- MoRu in P-6m2, No. 187, neutral Mo_Ru, Mo-rich limit, 36-atom supercell: PET-OMat-S (machine-learned potential) ΔEf 0.82 eV
- HfTiTaN3 in P3m1, No. 156, (11-20) face, 4.6 Å thick film: LDA average DOS within approximately ±0.2 eV of the Fermi level 0.575 states/eV per atom
- AgNaBr2 in R-3m, No. 166, Se_Br, on 1 of 14 sublattice sites: GGA-PBEsol substitution energy 1.93 eV
- ordered In0.5Ga0.5S in P-3m1, No. 164, two-dimensional structure, 4-layer stack: PBE0@PBE conduction band minimum below the vacuum level 3.85 eV
- Zr2CN in P4/mmm, No. 123: r²SCAN average volume per atom 12.6 A^3/atom
- CoCu in C2/m, No. 12, (1 0 0) face, 16.2 Å thick film: r²SCAN work function 4.85 eV
- MgSiP2 in Pna2_1, No. 33, (0 1 0) face, 8.1 Å thick film: LDA calculated smallest valence-to-conduction band gap at the same k-point 1.620 eV [experiment: bulk MgSiP2 (chalcopyrite, I-42d): band gap 2.34 eV (UV-vis-NIR transmittance)]
- SnGeSeTe in R3m, No. 160, (11-20) face, 8.4 Å thick film: HSE06@PBE calculated smallest valence-to-conduction band gap at the same k-point 1.354 eV
- LaTaO4 in Cmc2_1, No. 36: GGA-PBE calculated largest energy gap near the Fermi level 3.429 eV, calculated HOMO-LUMO gap 3.429 eV
- NbWSe4 in Pmmn, No. 59, neutral Li_i, 24-atom simulation cell: PBE+D3(BJ) (remark: doubtful) average DOS within approximately ±0.4 eV of the Fermi level 0.377 states/eV per atom
- L10 NiPt in P4/mmm, No. 123, (1 1 0) face, 9.5 Å thick film: WC (remark: doubtful: it includes the strain energy of another functional's geometry) surface energy 2.56 J m⁻²
- MgBe2As2 in P-3m1, No. 164, (11-20) face, 11.3 Å thick film: HSE06@PBE conduction band minimum below the vacuum level 3.49 eV
- cubic Hf3N4, neutral Va_N, N-rich limit, 28-atom supercell: r²SCAN ΔEf 3.94 eV
- RbK5F6 in C2/m: GGA-PBE (remark: doubtful: it includes the strain energy of another functional's geometry) KF–RbF mixing energy (Fm-3m endmembers as reference) 4.409 meV per atom
- GaAlB2N4 in P3m1, No. 156, (11-20) face, 5.7 Å thick film: PBE0@PBE calculated energy band gap 4.05 eV
- InGa2Al3As2P4 in P1, neutral Ga-on-Al antisite (site 2 of 3), 36-atom cell: HSE calculated largest energy gap near the Fermi level 2.046 eV, calculated HOMO-LUMO gap 2.046 eV